First-principles data

At the HSE06 level, vacancy-ordered double perovskite SnCs2Cl6 shows a computed least direct gap of 3.94 eV. Experimentally, it has a band gap of 3.9 eV (vacancy-ordered double perovskite).
According to r²SCAN, intermetallic Ca3LuPd4 (space group Im-3m, No. 229) has a formation energy of -0.72 eV per atom.
According to r²SCAN, ordered In1.5Al0.5O3 (space group R3, No. 146) has a mean electron effective mass of 0.25 electron masses.
According to r2SCAN+rVV10, the lanthanum copper silicide LaCuSi (space group P6_3/mmc, No. 194) has a density of 6.00 g/cm³, an energy above competing phases of -86 meV/atom, a cohesive energy of 5.06 eV/atom and a states at Fermi level of 0.30 per eV per atom.
According to r²SCAN, the lanthanum palladium germanide LaPdGe (space group Imm2, No. 44) has a volume of 22.1 Å³ per atom.
According to r²SCAN, the niobium oxide Nb2O5 (space group Amm2, No. 38) has a volume of 16.5 Å³ per atom. In the lab, Nb2O5 (C2/c) shows a volume of 11.91 Å³/atom (diffraction).
According to r2SCAN+rVV10, SrGeH6 (space group R-3m, No. 166) has a net magnetic moment of 0.00 μB per atom.
At the PBEsol level, Hf2PS (space group P-6m2) shows a net magnetic moment of 0.00 μB per atom.